First-principles data

Within DFT (PBEsol), CdAl4As4Se (R3m) is found to have an E_f of -0.5 eV atom⁻¹.

Within PBEsol+SOC, BiEu2Sb2 (No. 71) is found to have a magnetic moment per atom of 2.7 μB per atom.

KBiS2 (potassium bismuth sulfide) (No. 164) was studied in rMS-RPBEl, where its volume per atom equals 29 Å3/atom. When KBiS2 (R-3m) is measured, the volume is 27.18 Å³/atom (293 K, diffraction).

NiMoTa2 (No. 123) was studied in MACE-MPA-0 (machine-learned potential), where its volume per atom equals 16 Å3/atom.